DFT results

When MoWZrTa [F-43m] is calculated with LDA, the theoretical band gap is 0.00 eV.

When AlRuTa2 [Immm] (constrained to the Mo2RuAl lattice) is calculated with HSE06, the theoretical band gap is 0.00 eV.

We ran PET-MAD-S 1.6 (machine-learned potential) on TlScLi2S2Se2 [P1] (under uniaxial strain of -1.5% in the [010] direction) and found that its volume is 24.9 Å³ per atom.

When BiRb2CsF6 [R3] is calculated with PET-MAD-S 1.6 (machine-learned potential), the elastic constant C44 is 7.38 GPa, the Poisson's ratio (Hill average) is 0.358, the longitudinal speed of sound in a polycrystal is 2.631 km/s, the transverse speed of sound in a polycrystal is 1.238 km/s and the elastic Debye temperature is 145.1 K.

We ran r2SCAN on Ti3Mo2Cu [P4/mmm] and found that its resistivity times mean free path, ρλ (along c) is 13.42 10⁻¹⁶ Ω m².

When WTiTa2C2 [P3m1] is calculated with MACE-MPA-0 (machine-learned potential), the formation energy is -0.51 eV per atom.

We ran r2SCAN on Ga3InPAs3 [R3m] (under uniaxial strain of +1% in the [1-100] direction) and found that its lattice constant a is 4.071 Å, its lattice constant c is 39.77 Å, its density is 5.093 g/cm³, its mean distance to the nearest neighbour is 2.461 Å, its shortest distance from As to its first shell of neighbours is 2.439 Å and its longest distance from As to its first shell of neighbours is 2.564 Å.

When Sb2S2Se [R-3m] is calculated with CHGNet 0.3.0+D3(BJ) (machine-learned potential), the volume is 23.4 Å³ per atom.

We ran r²SCAN+rVV10 on Ga2Ni4ZrY [P-6m2] and found that its volume is 15.1 Å³ per atom.

We ran PBEsol on ZnHg3STe3 [R3m] and found that its shear modulus (Hill average) is 15.26 GPa, its Young's modulus (Hill average) is 41.26 GPa, its elastic constant C11 is 70.28 GPa, its elastic constant C12 is 34.64 GPa, its elastic constant C13 is 31.91 GPa and its elastic constant C33 is 80.20 GPa.

When ZnAgPt2 [Pmmm] is calculated with LDA, the density of states within about 0.2 eV of the Fermi level is 0.339 states/eV per atom and the mean Fermi velocity is 8.002 10⁵ m/s.

When Pt5Rh [P4/mmm] is calculated with r2SCAN, the lattice constant a is 2.766 Å, the lattice constant c is 11.78 Å, the density is 19.86 g/cm³, the mean distance to the nearest neighbour is 2.743 Å and the mean distance from Rh to its 12 nearest neighbours is 2.735 Å.

We ran PBEsol on CrV4 [R-3m] and found that its bulk modulus is 212 GPa.

We ran r2SCAN on CdZn2S3 [I-4m2] (+1.5% biaxial strain in the (001) plane) and found that its hole mass (harmonic mean over directions) is 0.404 m_e, its energy relative to the unstrained cell is 2.068 meV/atom and its mean in-plane stress, positive in tension is 1.091 GPa.

When Ga2CuAgSeSTe2 [P1] is calculated with SevenNet-l3i5 (machine-learned potential), the shear modulus (Hill average) is 16.98 GPa, the Young's modulus (Hill average) is 45.68 GPa, the highest zone-centre vibration of the computed cell is 287.0 cm⁻¹, the energy of mixing from AgCuGa2Se2Te2 and AgCuGa2S2Te2 in the C2 structure is -2.121 meV/atom, the Poisson's ratio (Hill average) is 0.345 and the longitudinal speed of sound in a polycrystal is 3.642 km/s.

When Ta3GeC [Cmcm] is calculated with r2SCAN, the theoretical band gap is 0.00 eV.

When BiSnTe3 [R-3] is calculated with r²SCAN+D3(BJ) (remark: without LO-TO splitting), the highest zone-center phonon is 212 cm⁻¹.

When Al2Cs2Sb2S [C2/m] is calculated with mBJ, the hole mass (harmonic mean over directions) is 0.518 m_e.

When PtSnTiS6 [R3] ((0001)-plane biaxial strain: -2.4%) is calculated with r²SCAN+D3(BJ) (remark: without LO-TO splitting), the highest zone-center phonon is 354 cm⁻¹.

We ran PBEsol on Mo3TaCN [Cm] and found that its phonon-limited resistivity at 300 K is 26.8 μΩ cm.

We ran PBEsol on MgNa2C2O6 [R-3m] and found that its formation energy is -1.95 eV per atom.

We ran HSE12s on CuAgHgGeS4 [I-4] and found that its volume is 21.7 Å³ per atom.

When TaNb2SiC4 [P3m1] (at 4.5 GPa) is calculated with PBEsol, the lowest optical phonon at the zone centre (negative if imaginary) is 70.78 cm⁻¹.

We ran r²SCAN0 on ZnSe [R3m] and found that its theoretical band gap is 3.46 eV. As measured, ZnSe (F-43m) has a band gap of 2.82 eV.

When MoVSe4 [P-6m2] is calculated with rVV10, the volume is 21.2 Å³ per atom.

We ran LDA on PtGeSi [F-43m] and found that its volume is 16.5 Å³ per atom.

We ran r²SCAN+D3(BJ) on CaCs2ICl3 [Immm] (remark: doubtful: the cell and its end members may not have kept one structure) and found that its energy of mixing from Cs2CaI4 and Cs2CaCl4 in the I4/mmm structure is 66.45 meV/atom.

We ran evGW@r²SCAN on H2HgNCl [Pmma] and found that its theoretical band gap is 5.47 eV.

When Bi2Ba5OTe [P4/mmm] is calculated with PBEsol, the elastic Debye temperature is 173.8 K.

When In2Al2YLa [P-3m1] is calculated with HSE06, the theoretical band gap is 0.00 eV.

When orthorhombic OsB2 ((001)-plane biaxial strain: +1%) is calculated with WC, the density of states within about 0.2 eV of the Fermi level is 0.208 states/eV per atom.

When RhKO2 [R3m] is calculated with r2SCAN, the density is 5.653 g/cm³, the mean distance to the nearest neighbour is 2.215 Å, the lattice constant a is 3.176 Å, the lattice constant c is 17.55 Å and the mean distance from the K site to its 7 nearest neighbours is 2.714 Å.